Simulation summary

VWPt2 in Pmm2, No. 25 | r2SCAN | formation energy: -0.43 eV per atom
Mn3N2 in I4/mmm | PBE | largest atomic moment: 2.64 μB | magnetisation: 0.00 T | size of the spin polarisation at Fermi level: 0.0 % | lead of parallel spins over the best other order: -174 meV per magnetic atom; vs lab value: ordered moment 3.4 μB (for Mn, 11 K, neutron powder diffraction)
LiAsN2 in Pna21, No. 33 | HSE06 | calculated least direct gap: 5.16 eV
NpOs2Al in Fm-3m | r2SCAN | shear modulus: 63.5 GPa | Young's modulus: 173 GPa
TlCu2VS4 in P2, No. 3 | HSE06 | calculated least direct gap: 2.27 eV
HfCo4Si2 in P42/mnm, No. 136 | r2SCAN | volume: 12.4 Å³ per atom
FeTiO3 in P1, No. 1 | r2SCAN+U | magnetic moment: 0.00 μB per atom
RbCuF3 in C2/c | r2SCAN (remark: the magnetic order is undecided) | magnetic moment: 0.00 μB per atom
KPd2InTe4 in I-42m, No. 121 | r2SCAN | formation energy: -0.44 eV per atom
Zr3Cd in P63/mmc, No. 194 | r2SCAN | magnetic moment: 0.21 μB per atom
Y2O3 in R-3c, No. 167, compare: structure | PBEsol against the same structure | energy in PBEsol above the lower structure in its try's report: 51 meV per atom
FePdP in Pnma, No. 62 | r2SCAN | formation energy: -0.37 eV per atom
Fe2VO5 in P4122, No. 91, transition: Néel | r2SCAN+U fit to orders, Monte Carlo | Néel temperature by the fit to orders: 269 K
NaMn2As2 in P4/nmm | r2SCAN | density: 3.91 g/cm³ | energy above competing phases: 126 meV/atom | cohesive energy: 3.12 eV/atom | states at Fermi level: 0.70 per eV per atom
PbAl2O(BO3)2 in R32, No. 155 | HSE06 | calculated least direct gap: 6.07 eV | density: 3.85 g/cm³ | energy above competing phases: 26 meV/atom
Ra3Ba2Zr3O11 in P4/mmm, No. 123 | r2SCAN | magnetic moment: 0.00 μB per atom